DFT results

| Crystal | Symmetry | Case | Functional | Remark | Result | expt. |
|---|---|---|---|---|---|---|
| PdBi | P6₃/mmc | - | WC | - | average DOS within approximately ±0.2 eV of the Fermi level 0.485 states/eV per atom; Fermi velocity averaged over the Fermi surface 8.601 10⁵ m/s | - |
| Hf3ZrN4 | P4/mmm | neutral Zr-on-Hf antisite (site 2 of 2), 32-atom cell | LAK | - | average DOS within approximately ±0.4 eV of the Fermi level 0.306 states/eV per atom | - |
| ordered SnS₀.₅Se₀.₅ (11-20) | R-3m | 8.3 Å film | MS2 | doubtful: it includes the strain energy of another functional's geometry | γ_surf 0.20 J/m² | - |
| TiMoS3Se | P3m1 | neutral Se-on-S antisite (site 2 of 3), 24-atom cell | LDA | doubtful | average DOS within approximately ±0.4 eV of the Fermi level 0.306 states/eV per atom | - |
| tungsten diphosphide (010) | Cmc2₁ | 16.8 Å film | PBE | - | average DOS within approximately ±0.2 eV of the Fermi level 0.329 states/eV per atom | - |
| Cd4Te3Se | P63mc | - | PBE | doubtful: it includes the strain energy of another functional's geometry | alloy formation enthalpy from the P63mc parent compounds CdTe and CdSe 5.931 meV/atom | - |
| Ta₃ZrHf₂N₆ | P3m1 | substitutional S impurity at the N site (site 6 of 6), 1 in 24 | r2SCAN | doubtful: two programs disagree under PBEsol | substitution energy E_sub 3.21 eV | - |
| ScAlN2 | P4/mmm | - | HSE06 | - | calculated minimum direct band gap 1.832 eV | - |
| InScGeSiO₇ | P1 | - | PBE | - | calculated largest energy gap near the Fermi level 3.367 eV; calculated gap between the highest occupied and lowest unoccupied levels 3.367 eV | - |
| Ga4AlP5 | I-4m2 | - | PBEsol | doubtful | CBM effective mass 0.34 m_0 | - |
| Ca2Si2As3Br3 | Cm | (010) surface, 4.1 Å film | PBEsol | - | ionisation energy 5.03 eV | - |
| hexagonal tantalum disilicide (0001) | - | 6.6 Å film | PBE | - | γ_surf 2.34 J/m² | - |
| ordered Rb₀.₅K₀.₅Ba₁.₅Sr₁.₅ | Pm | - | PBE | - | average DOS within approximately ±0.4 eV of the Fermi level 1.437 states/eV per atom | - |
| WN | P63mc | (10-10) surface, 10.0 Å film | PBE | - | average DOS within approximately ±0.4 eV of the Fermi level 0.602 states/eV per atom | - |
| HfVNiSi2 | I-4m2 | (100) surface, 3.7 Å film | PBE | - | average DOS within approximately ±0.2 eV of the Fermi level 0.987 states/eV per atom | - |
| lithium tungsten oxide | Fd-3m | - | PBEsol | - | cell length a 8.437 Å | - |
| barium titanium oxide | Cmm2 | substitutional H impurity at the O site (6-fold site), under +2.4% of biaxial strain in the (110) plane, 1 in 18 | HSE03 | doubtful: the moment doesn't fit the electron count, so bands are partly filled on this k-mesh | calculated largest energy gap near the Fermi level 3.047 eV; calculated gap between the highest occupied and lowest unoccupied levels 0.000 eV; net spin magnetic moment per cell 0.504 Bohr magnetons; maximum site-projected spin moment 0.181 Bohr magnetons | undoped BaTiO3 (P4mm): band gap = 3.55 eV (polycrystal, optical band gap) |
| FeNi (010) | Cmmm | 5.4 Å film | PBE | - | work function 4.67 eV | - |
| Y2TeSe | R-3m | neutral Se vacancy, 28-atom cell, from the pure elements | MACE-MPA-0 (machine-learned potential) | - | E_f 3.84 eV | - |
| ilmenite-type magnesium metagermanate (10-11) | - | 8.2 Å film | RPBE | - | electron affinity (EA) 3.83 eV | - |
| YCI | C2/m | sheet, 1 layer | LDA | - | work function 4.68 eV | - |
| MoTiZr₂Si₈ | P2 | - | PBE | - | Zr–neighbour distance averaged over the 10 closest atoms 2.786 Å | - |
| CsCrCl3 | C2/m | - | PBEsol | not the ground state | formation energy from the elements -1.44 eV atom⁻¹ | - |
| ZrSn3Se8 | P-3m1 | - | PET-MAD-S 1.6+D3(BJ) (machine-learned potential) | without LO-TO splitting | maximum zone-center phonon frequency (no LO-TO splitting) 258 1/cm | - |
| ordered SnS₁.₂₅Se₀.₇₅ | P3m1 | substitutional Ta impurity at the Sn site (site 2 of 4), 25% Ta | PBE | doubtful | net spin magnetic moment per cell 0.469 Bohr magnetons; maximum site-projected spin moment 0.286 Bohr magnetons | - |
| Hf3Ge2 | P4/mbm | (100) surface, 3.5 Å film | PBE | - | average DOS within approximately ±0.2 eV of the Fermi level 1.293 states/eV per atom | - |
| magnesium telluride | Cmc2₁ | neutral Te interstitial, under +1.5% of biaxial strain in the (10-10) plane, 32-atom cell | PBE | - | largest host-atom relaxation distance 1.489 Å | - |
| InGaO3 | R-3 | (0001) surface, 14.1 Å film | HSE06@PBE | - | ionisation energy 7.47 eV | - |
| Mg2GeSiN4 | I-4 | neutral Mg vacancy (site 2 of 2), 40-atom cell, from the pure elements | r2SCAN | - | E_f 6.77 eV | - |
| Au | Im-3m | (111) surface, 13.1 Å film | PBE+SOC | - | average DOS within approximately ±0.2 eV of the Fermi level 0.282 states/eV per atom | - |
| monoclinic zirconium oxide (001) | P2₁/c | 7.8 Å film | PBE | doubtful: it includes the strain energy of another functional's geometry | γ_surf 1.21 J/m² | ZrO2 (monoclinic, P21/c): mean surface energy = 3.4 J/m² (surface enthalpy, anhydrous surface, averaged over facets, calorimetry on nanoparticles) |
| CaF2-type cobalt disilicide (111) | - | 6.2 Å film | PBEsol | - | calculated energy gap 0.00 eV | - |